First-principles data

Formula & Space group & System & Method & Remark & Largest single-site spin moment (m_max) [Bohr magnetons] & experiment \\
\hline
IrCa4O6 & R-3c & - & r2SCAN+rVV10 & - & 0.508 & ordered moment = 0.42 μB (for Ir, 4 K, neutron powder diffraction) \\
rhombohedral TaBiBa2O6 & - & substitutional lanthanum impurity at the tantalum site, 1-in-4 replacement & r²SCAN & - & 0.204 & - \\
Zn2SiO4 & I-42d & Pt substituting for Zn, 1 in 8 & HSE06 & doubtful: two programs disagree under PBEsol & 1.465 & - \\
Al2TiCl8 & C2/c & - & r²SCAN & - & 1.641 & - \\
wolframite-type nickel molybdate & P2/c & substitutional palladium impurity at the nickel site, 1-in-4 replacement & r²SCAN & - & 1.637 & - \\
PtMnSe3S & Pm & - & LDA & - & 2.796 & - \\
CoSc2Mg & P4/mmm & - & r²SCAN & - & 1.435 & - \\
VMo2Se5Te & - & two-dimensional crystal & r²SCAN & - & 0.951 & - \\
OsK2Cs2O4 & C2/m & (010) face, 6.4-Å-thick slab & HISS & - & 0.983 & - \\
RuGdO4 & P21/c & - & HSE06 & not the ground state & 6.928 & - \\
NiTeO4 & Imma & (110) surface, 4.3 Å film & HSE06 & not the ground state & 1.712 & - \\
AlCoF6 & R-3 & (10-10) face, 7.2-Å-thick slab & r²SCAN & - & 3.212 & - \\
MoRb2OBr5 & I4mm & - & WC & - & 0.831 & - \\
CoFrF3 & P63/mmc & substitutional iron impurity at the cobalt site, 1-in-6 replacement & r2SCAN+rVV10 & doubtful: the run may have ended in a false, metastable or unconverged electronic or spin state & 3.763 & - \\
CrPS3Te & C2/m & two-dimensional crystal, number of layers: 2 & rVV10 & - & 2.729 & - \\
K4HClBr2 & P2/m & substitutional selenium impurity at the chlorine site, 1-in-4 replacement & AM05 & doubtful: differences from other cells or methods may come from unequal k-meshes, smearings or other settings & 0.418 & - \\
beta-magnesium molybdate & - & substitutional gallium impurity at the magnesium site (site 2 of 2), 12.5% Ga-doped & r²SCAN & doubtful: differences from other cells or methods may come from unequal k-meshes, smearings or other settings & 0.381 & - \\
RbSbS2 & P-1 & substitutional arsenic impurity at the sulfur site (site 4 of 4), 1-in-16 replacement & PBEsol & doubtful: the result may have an error that comes from the set-up or the analysis & 0.313 & - \\
NpPd2Ge2 & I4/mmm & (100) surface, 8.2 Å film & PBEsol & doubtful: the result may have an error that comes from the set-up or the analysis & 3.881 & - \\
Cu3AsS4 & P-43m & substitutional cobalt impurity at the copper site, 1-in-12 replacement & HSE06 & - & 2.264 & - \\
PtNiO3 & R-3 & - & HSE06 & not the ground state & 1.722 & - \\
MnCsTe2 & P-1 & - & r2SCAN+rVV10 & - & 4.049 & - \\
TiWHf2O8 & C2 & substitutional sulfur impurity at the oxygen site (next to 2 Hf and 1 W), 1-in-24 replacement & HSE06 & doubtful: the cells may differ in a second way, such as a distortion that only some of them made, so their differences needn't come from the stated change & 1.085 & - \\
LaFe & R-3m & (11-20) surface, 5.9 Å film & HSE06 & doubtful: the result may owe much to the strain of another method's geometry & 2.496 & - \\
Ni2GeO4 (nickel germanate) & Fd-3m & - & rMS-RPBEl & - & 1.646 & ordered moment = 2.2 μB (cubic, for Ni, 4.2 K) \\
TiNaCs2Cl6 & - & film, in (110) orientation,, ~11 Å thick, outermost Cl replaced by I & r²SCAN & - & 0.903 & - \\
Cr2Ti4C3N3 & P3m1 & substitutional chlorine impurity at the carbon site (site 3 of 3), 1-in-12 replacement & HISS & - & 2.643 & - \\
TiHf2GeO8 & P2/m & substitutional niobium impurity at the hafnium site, 1-in-4 replacement & r2SCAN+D3(BJ) & - & 0.336 & - \\
Co2BaF6 & P-31m & - & HISS & - & 2.755 & - \\
VRbSe2 & Fddd & - & HISS & - & 1.906 & - \\
Ruddlesden-Popper Sr3Fe2O6 & I4/mmm & (101) surface, 3.7 Å film & HSE06 & not the ground state & 3.890 & - \\
MnAgLi2Cl6 & P1 & - & MGGAC & - & 3.994 & - \\